## In₂B₃As₂Sb₃ (Imm2)
GGA-PBEsol results
mean atomic volume: 22 A^3/atom

## Hf₃PdAg₂ (P4/mmm)
GGA-PBEsol results
wavenumber of the lowest-lying optical phonon at the Brillouin zone centre (negative if imaginary): 59.72 cm⁻¹

## Sn2Ge2STe3 (R3m), +3% biaxial strain in the (0001) plane
r²SCAN results
total energy per atom referenced to zero strain: 11.94 meV/atom
avg. in-plane stress (+ = tension): 2.197 GPa

## Ru₂Pt₃Ag (P4/mmm)
DFT-LDA results
ΔEf: 0.0 eV atom⁻¹

## VTe₄ (P4/mcc)
GGA-PBEsol results
remark: without LO-TO splitting
ω_max(Γ): 252 cm⁻¹

## W₇Ru (C2/m)
r²SCAN results
λe-ph: 0.646
electron mean free path λ (300 K): 4.368 nm

## Na₄PdPtSe₄ (Cm)
GAM results
remark: doubtful
⟨ε∞⟩: 7.848
n∞ (orientational average): 2.801

## Ta5Cr (P4/mmm)
GGA-PBEsol results
mean atomic volume: 17 A^3/atom

## LaRh2Pt3 (Cmmm)
r2SCAN+SOC results
mean atomic volume: 18 A^3/atom

## ordered Zn₀.₅Hg₀.₅C₂N₂Se₁.₅S₀.₅ (P1)
r2SCANh results
calculated band gap Eg: 3.3 eV

## Ba2Pd2SiGe5 (Amm2), +3.6% shear strain between [010] and [100]
GGA-PBEsol results
remark: doubtful
total energy per atom referenced to zero strain: 2.089 meV/atom

## Cs4Cd2SnSi (Amm2), on the lattice of Cs4Zn2SnSi
GGA-PBEsol results
calculated band gap Eg: 0.3 eV

## Sb₂Se₂Te (R3m), uniaxially strained by +1.2% along [11̄00]
DFT-LDA results
mean atomic volume: 27 A^3/atom
experiment: unstrained Sb2Se2Te (R3m): volume 28.79 Å³/atom (diffraction)

## TaRh₂Ga (P4/mmm)
optB88-vdW results
DOS within ~0.2 eV of EF: 0.468 states/eV per atom
average vF: 6.175 10⁵ m/s

## Nb₂GaC (R3̄m)
WC results
mean atomic volume: 14 A^3/atom

## CsGaCdBr6 (P312)
MACE-MPA-0 (machine-learned potential) results
elastic constant C44: 2.62 GPa
VRH Poisson's ratio: 0.333
polycrystalline P-wave velocity: 2.033 km s⁻¹
polycrystalline transverse sound velocity: 1.017 km s⁻¹
Debye temperature ΘD from the average sound velocity: 99.44 K

## AgLi₄NBr₂ (R3̄m), at the lattice parameters of NaLi₄NBr₂
PBE0-1/3 results
remark: without LO-TO splitting
ω_max(Γ): 689 cm⁻¹

## Zr₂CuSn (P4/mmm)
SevenNet-l3i5 (machine-learned potential) results
ΔEf: -0.3 eV atom⁻¹

## CaCo₂Ge₂ (Fmmm)
r²SCAN results
calculated density: 6.323 g cm⁻³
average distance from each atom to its closest neighbor: 2.468 angstrom
mean Ca–neighbor distance (16 nearest neighbors): 3.167 angstrom

## YCd₂SbO₆ (R3)
GGA-PBEsol results
ε(0): 17

## Au₂CdGeTe₄ (I4̄)
r²SCAN results
ΔEf: -0.1 eV atom⁻¹

## Ge₄F₄IBr₃ (Cm)
HSE results
calculated band gap Eg: 3.5 eV

## Al₄NPAs₂ (P4̄2m)
PET-MAD-S 1.6 (machine-learned potential) results
remark: without LO-TO splitting
ω_max(Γ): 507 cm⁻¹

## SrSiO3 (Pm-3m)
AFQMC results
mean atomic volume: 10 A^3/atom
experiment: SrSiO3 (C2/c): volume 14.87 Å³/atom (293 K, diffraction)

## ordered NbGa₀.₅Al₁.₅ (R3̄m)
HISS results
mean atomic volume: 15 A^3/atom

## Sr₃TaN₃ (Cmcm)
MACE-MPA-0 (machine-learned potential) results
remark: without LO-TO splitting
ω_max(Γ): 711 cm⁻¹

## ordered BeCd₀.₅Zn₀.₅O₂ (P3m1)
r²SCAN results
wavenumber of the lowest-lying optical phonon at the Brillouin zone centre (negative if imaginary): 37.07 cm⁻¹

## SrMg₄S₃O₂ (Cm)
r²SCAN results
⟨ε∞⟩: 4.330
n∞ (orientational average): 2.081

## ordered CaAuAs₀.₇₅P₀.₂₅ (Cm)
PET-OMat-S+D3(BJ) (machine-learned potential) results
polycrystalline transverse sound velocity: 2.120 km s⁻¹
Debye temperature ΘD from the average sound velocity: 254.0 K

## CaSiAs₂ (I4̄2d)
PET-OMat-S (machine-learned potential) results
ΔEf: -0.5 eV atom⁻¹

## HfTa₂WO₁₀ (P4mm), sheared by +3.6% between the [110] and [001] axes
r²SCAN results
remark: without LO-TO splitting
ω_max(Γ): 1033 cm⁻¹

## Hf₂MoIn (P4/mmm), at 6 gigapascals
PET-OMat-S (machine-learned potential) results
remark: without LO-TO splitting
ω_max(Γ): 199 cm⁻¹